V3C2 [Cmcm]
functional: r2SCAN meta-GGA
electronic density of states near the Fermi level (within about 0.4 eV): 0.477 states/eV per atom

ZrSn2S5Se [Cm], sheet, 2 layers
functional: rVV10
E_vac − E_VBM: 6.24 eV

tetragonal sodium aluminium hydride
functional: DFT (PBEsol)
V/N: 10.9 A^3/atom
measured: volume 11.92 Å³/atom (diffraction)

Al4PdPt3Ca2 [P-4m2]
functional: r2SCAN+D3(BJ)
electronic density of states near the Fermi level (within about 0.4 eV): 0.458 states/eV per atom

YVO3 [Pnma], H substituting for O (4-fold site), 1 in 24
functional: r2SCANh
remark: doubtful
calculated largest gap near EF: 0.564 eV
measured: undoped YVO3 (orthorhombic perovskite, G-type spin and C-type orbital order, Pnma): band gap 1.5 eV (single crystal, 10 K, reflectivity with Kramers-Kronig analysis)

BiSn3Pd12 [P4/mmm], neutral Pd monovacancy (site 1 of 5), 32-atom host supercell
functional: r2SCAN meta-GGA
mean outward displacement of first-shell atoms from the defect site: -0.035 Å
max. displacement of host atoms: 0.061 Å

CsRbBrI [P4/mmm]
functional: SevenNet-0 (machine-learned potential)
K0: 11 GPa

ZnHg2Cd2Se5 [I-4m2]
functional: vdW-DF-cx
formation energy from the elements: -0.43 eV per atom

Mo3Pt2Cu3 [P-4m2], neutral Mo-on-Cu antisite (next to 4 Cu, 4 Mo and 4 Pt), 32-atom cell, from the pure elements
functional: r2SCAN+SOC
formation energy E_f: -0.23 eV

GaBa2Te4 [P21/m], P atom occupying a Te lattice site (site 2 of 3), 1 out of 16
functional: r2SCAN+SOC
remark: doubtful: the k-mesh, or the interpolation on it, may be too coarse
electronic density of states near the Fermi level (within about 0.4 eV): 0.354 states/eV per atom

SnRb2As2 [Ibam], Te atom occupying an As lattice site, 1 out of 12
functional: HSE06 hybrid DFT
unit-cell parameter a: 7.578 Å
unit-cell parameter b: 14.19 Å
c-axis length: 7.046 Å
average nearest-neighbor distance at the 2-coordinate dopant site: 3.056 Å
change in cell volume per atom: 2.079 %

AgPt2S3 [P-3m1]
functional: TPSS
remark: doubtful: it includes the strain energy of another functional's geometry
formation energy from the elements: -0.23 eV per atom

Zr3PtCu2Al3 [P-62m], (10-10) surface, 17.0 Å film
functional: HSE06 hybrid DFT
calculated energy band gap: 0.00 eV

Ti5Rh4Pt [P4/mmm], (110) surface, 8.2 Å film
functional: DFT-LDA
electronic density of states near the Fermi level (within about 0.2 eV): 1.114 states/eV per atom

Ti2Ba3O6 [I4/mmm]
functional: DFT (PBEsol)
remark: doubtful: it relaxed to a cell whose proportions differ from the given one's by over 8%
electronic density of states near the Fermi level (within about 0.4 eV): 0.434 states/eV per atom

TiAl3-type Pd3V, Ti atom occupying a vanadium lattice site, 1 out of 8
functional: PBEsol+DMFT
largest lasting magnetic moment of any d shell in the paramagnetic regime: 1.128 μB
highest instantaneous on-site magnetic moment of the d electrons: 2.234 μB

Cu3Ni3Co11Fe [P31m], intermediate pair configuration
functional: HSE06 hybrid DFT
remark: doubtful: it includes the strain energy of another functional's geometry
pair association energy (negative favors association): 0.160 eV

SnSi3O8 [P3m1]
functional: DFT (PBEsol)
V/N: 19.5 A^3/atom

Zn2Cd3MgS6 [Cm]
functional: PET-OMat-S (machine-learned potential)
Hill shear modulus: 21.38 GPa
polycrystalline Young's modulus (Hill): 57.01 GPa
Poisson's ratio (Voigt–Reuss–Hill average): 0.333
aggregate compressional wave velocity VP: 4.611 km s⁻¹
transverse sound velocity vt of the polycrystalline aggregate: 2.306 km s⁻¹
Debye temperature from elastic wave velocities: 268.6 K

6R-calcium disilicide(11-20) [R-3m], thickness t = 5.8 Å
functional: r2SCAN meta-GGA
average nearest-neighbor distance: 2.558 Å
separation of the film's two opposite outermost atomic planes: 4.263 Å
closest atom–atom distance: 2.330 Å

Ga3In2N5 [Imm2], neutral Ga monovacancy (site 2 of 2), 30-atom host supercell
functional: DFT-LDA
remark: doubtful: the moment doesn't fit the electron count, so bands are partly filled on this k-mesh
net spin magnetisation per cell: 2.83 μB
largest single-site spin moment (m_max): 0.471 μB

TiHf3Se4Te4 [P3m1], P atom occupying a Se lattice site (site 3 of 4), 1 out of 12
functional: rVV10
electronic density of states near the Fermi level (within about 0.4 eV): 0.342 states/eV per atom

ScNaCs2H6 [Fm-3m]
functional: WC
wavenumber of the lowest-lying optical phonon at the Brillouin zone centre (negative if imaginary): 71.34 1/cm

Ru4VNb3 [P4/mmm]
functional: r2SCAN meta-GGA
unit-cell parameter a: 2.994 Å
c-axis length: 13.57 Å

SnInMg14 [P4/mmm], neutral Mg monovacancy (site 3 of 5), 32-atom host supercell
functional: AM05
electronic density of states near the Fermi level (within about 0.4 eV): 0.416 states/eV per atom

FeLaCN [P4/nmm]
functional: DFT-LDA
electronic density of states near the Fermi level (within about 0.4 eV): 0.421 states/eV per atom

cubic MoBaO3
functional: OFR2
electronic density of states near the Fermi level (within about 0.4 eV): 0.413 states/eV per atom

In2Au5 [C2/c]
functional: AM05
remark: doubtful: it includes the strain energy of another functional's geometry
formation energy from the elements: -0.16 eV per atom

Pd3K2Se4(110) [Fmmm], thickness t = 10.9 Å
functional: HSE06 hybrid DFT
remark: doubtful: it includes the strain energy of another functional's geometry
γ_surf: 0.82 J m-2

Sn2Ti2TaSe10 [P3m1], As atom occupying a Se lattice site (site 9 of 10), 1 out of 30
functional: r2SCAN+D3(BJ)
substitution energy E_sub: 1.57 eV

HfSr4O6 [R-3c], neutral Sr monovacancy (8-fold site), 44-atom supercell, referenced to the pure elements
functional: HSE06 hybrid DFT
remark: doubtful: it includes the strain energy of another functional's geometry
formation energy E_f: 8.84 eV

PdTl2ClBr3 [Amm2], neutral Br monovacancy (site 2 of 2), 28-atom supercell, referenced to the pure elements
functional: DFT (PBEsol)
formation energy E_f: 2.14 eV